Simulation summary

Formula & Space group & System & Method & Remark & Average volume per atom [A^3/atom] & experiment \\
\hline
In₂Sc₃Y₂N₇ & R3m, #160 & -4.5% (0001) biaxial strain & PET-OMat-S (machine-learned potential) & - & 12.0 & - \\
Cu₄Zr₆TiSc & I4mm, #107 & +2.4% (001) biaxial strain & PBEsol & - & 18.5 & - \\
ordered BeSe₀.₄Te₀.₆ & I4̄m2, #119 & at 6 gigapascals & HSE06 & - & 18.6 & - \\
LaCaBa₂Sb₂ & P4̄m2, #115 & - & r2SCAN+SOC & - & 38.5 & - \\
Zn₃Cu₂ & R3̄m, #166 & - & r2SCAN+D3(BJ) & - & 12.4 & - \\
SnKAs & P3m1, #156 & - & PBEsol & - & 31.1 & SnKAs (P63mc): volume 31.13 Å³/atom (diffraction) \\
AgAlTe2 & P3m1 & - & WC & - & 26.1 & AgAlTe2 (I-42d): volume 29.31 Å³/atom (diffraction) \\
SrNa₂AsF & P4/mmm, #123 & - & LDA & - & 20.0 & - \\
Ni₄Sr₃BaSi₄ & I4mm, #107 & at 4 gigapascals & r2SCAN+SOC & - & 20.2 & - \\
Al₄Ag & R3̄m, #166 & -1% axial strain in the [112̄0] direction & HSE06 & - & 16.4 & - \\
GaAl2PBi2 & Imm2 & - & PET-MAD-S 1.6 (machine-learned potential) & - & 27.8 & - \\
AlCuAuZr & F4̄3m, #216 & - & LDA & - & 15.9 & - \\
Ba2LaRuO6 & P-1 & -0.5% biaxial strain in the (100) plane & MACE-MPA-0+D3(BJ) (machine-learned potential) & not the ground state & 15.8 & unstrained Ba2LaRuO6 (P-1): volume 15.59 Å³/atom (diffraction) \\
Zn₄CdSeTe₄ & R3m, #160 & -1.2% (101̄0) biaxial strain & HSE06 & - & 28.6 & - \\
CuCa₂Sr & P4mm, #99 & - & LDA & - & 30.8 & - \\
Hf2MnRh & P4/mmm & -0.8% uniaxial strain along [110] & SevenNet-l3i5 (machine-learned potential) & - & 16.9 & - \\
Ca₆S₅Se & C2/m, #12 & -2% axial strain in the [100] direction & PBEsol & - & 22.6 & - \\
BaYAuTe3 & Cmcm & - & MACE-MPA-0 (machine-learned potential) & - & 32.4 & - \\
Al₂PtIr & Fm3̄m, #225 & - & LDA & - & 13.7 & - \\
Bi2GeO5 & Cmc21 & -0.75% biaxial strain in the (100) plane & PET-OMAD-S (machine-learned potential) & - & 14.3 & unstrained Bi2GeO5 (Cmc21): volume 14.46 Å³/atom (diffraction) \\
Si₃C & P3̄m1, #164 & - & LDA & - & 14.3 & - \\
ZnAl₂Ba₃ & P4/mmm, #123 & - & r2SCAN+D4 & - & 34.9 & - \\
ScZn₂LiSe₄ & I4̄2m, #121 & at 0.5 gigapascals & r²SCAN & - & 24.1 & - \\
Ti3Mo5 & C2 & - & PBEsol & - & 15.3 & - \\
InPdSc & Cmcm, #63 & - & r²SCAN & - & 19.0 & - \\
In₂C₃N₆ & R3̄c, #167 & - & CAM-B3LYP & - & 14.1 & - \\
Ga₂Mg₆Ca₃Sr & R3m, #160 & - & r²SCAN & - & 26.4 & - \\
La3YO & Pm-3m & - & r²SCAN & - & 28.0 & - \\
GaNbSc₂C & P4/mmm, #123 & - & LDA & - & 16.0 & - \\
ZrO₂ & C2/m, #12 & - & LDA & - & 14.5 & ZrO2 (P21/c): volume 11.73 Å³/atom (298 K, diffraction) \\
BiSbSe₂Te & P2₁/m, #11 & at 3 gigapascals & vdW-DF2 & - & 31.5 & - \\
SnNb₅ & Cmmm, #65 & - & r2SCAN+D3(BJ) & - & 18.2 & - \\